{"compound": "β-GaSe", "space_group": "P63/mmc", "system": "two-dimensional crystal, 1 layer thick", "measured": "bulk GaSe (P63/mmc): smallest direct gap = 1.97 eV (powder, diffuse reflectance)", "method": "HSE06@PBE", "calculated min. direct gap [eV]": 2.947}
{"compound": "C2SiTi", "space_group": "P3m1", "system": "P_C (site 6 of 6), 1/18 substitution", "method": "GGA-PBE", "remark": "doubtful", "total magnetic moment per cell [μB]": 0.000, "highest spin moment of any atom [μB]": 0.000}
{"compound": "ordered Mg0.5Zn0.5O", "space_group": "P3m1", "system": "Al_Zn, x_Al = 25%", "method": "r²SCAN", "remark": "doubtful", "ΔV_atom/V_atom [%]": 0.143}
{"compound": "ordered W0.5Mo0.5SeTe", "space_group": "P3m1", "system": "Bi_Se (next to 3 Mo), 1/8 substitution", "method": "LDA", "remark": "doubtful: it includes the strain energy of another functional's geometry", "ΔE_sub [eV]": 1.95}
{"compound": "post-perovskite CaO3Pt", "system": "Ca_Pt^{0}, 30 atoms per supercell, pure elements as reference", "method": "r²SCAN", "remark": "doubtful: it includes the strain energy of another functional's geometry", "E_f [eV]": -2.71}
{"compound": "B2NbW(0 1 0)", "space_group": "Amm2", "system": "4.8 Å thick", "method": "LDA", "surface energy per unit area [J/m^2]": 4.31}
{"compound": "Ag5Pb2O6", "space_group": "P-31m", "system": "neutral O vacancy, 26-atom cell, from the pure elements", "method": "GGA-PBEsol", "E_f [eV]": 1.99}
{"compound": "O6PbSb2(11-20)", "space_group": "P-31m", "system": "10.8 Å thick", "method": "GGA-PBEsol", "electron affinity χ [eV]": 4.95}